[PBE+D3(BJ)] ZnGa2S4 (R-3m), sheet, 1 layer: m_e* = 0.20 m₀
[rigid-ion Morse (force field)] ZrO2 (Pca21): volume = 11.4 A^3/atom; vs experimental value: volume = 11.28 Å³/atom (diffraction)
[PBEsol] wurtzite CdS (P63mc), (11-20) surface, 4.1 Å film: surface energy γ = 0.35 J m-2
[PBE] GaInAs₂ (P3m1, #156), (11-20) surface, t_film = 4.2 Å: surface energy γ = 0.33 J m-2
[PBE] SnGeTe₂ (R3m, #160), (11-20) surface, t_film = 6.4 Å: calculated bandgap energy = 0.36 eV
[HSE06] ZrHf₃O₈ (P-42m, #111), neutral Hf self-interstitial, supercell size: 24 atoms: calculated widest DOS gap near the Fermi level E_F = 3.039 eV, calculated energy of the lowest unoccupied state relative to the highest occupied state = 1.660 eV
[MACE-MPA-0 (machine-learned potential)] NiPtGeSi (P4mm, #99), (110) surface, t_film = 7.0 Å: surface energy γ = 0.78 J m-2
[r2SCAN] Ti₂N₂O (Cmc2₁, #36), neutral vacancy on the N sublattice, supercell size: 30 atoms: cell spin magnetic moment = 1 μ_B, maximum local spin moment = 0.132 μ_B
[r2SCAN] CsCNS (Pnma, #62), Ga atom occupying a C lattice site, substitution level 1/8: cell spin magnetic moment = 1 μ_B, maximum local spin moment = 0.579 μ_B
[MACE-MPA-0+D3(BJ) (machine-learned potential)] GaIn₄Sb₅ (Imm2, #44): volume = 33.4 A^3/atom
[PBEsol] In₅P₄As (R3m, #160), S atom occupying a P lattice site (site 1 of 4), 25% S doping: a-axis lattice constant = 4.248 angstrom, unit-cell edge length c = 51.32 angstrom, average bond length at the dopant site (4 nearest neighbors) = 2.610 angstrom, volume change per atom = 3.032 %
[LDA+U] CrCuS₂ (R3m, #160), (11-20) surface, t_film = 5.3 Å: maximum local spin moment = 3.371 μ_B
[PET-OMAD-S (machine-learned potential)] SiC (R-3m, #166), (11-20) surface, t_film = 6.1 Å: surface energy γ = 2.53 J m-2; vs experimental value: SiC (hexagonal, P63mc): mean surface energy = 3 J/m²
[PBEsol] Si₂CGe (R3m, #160), (11-20) surface, t_film = 5.0 Å (remark: doubtful: the cells may differ in a second way, such as a distortion that only some of them made, so their differences needn't come from the stated change): mean NN distance = 1.991 angstrom
[PET-OMat-S (machine-learned potential)] wurtzite BN: formation energy from the elements = -1.25 eV per atom; vs experimental value: formation enthalpy = -263.2 kJ/mol (powder, 298.15 K, fluorine bomb calorimetry)
[optB88-vdW] HfTiCrN₃ (Imm2, #44), (010) surface, t_film = 8.6 Å: total magnetic moment per atom = 0.40 μB per atom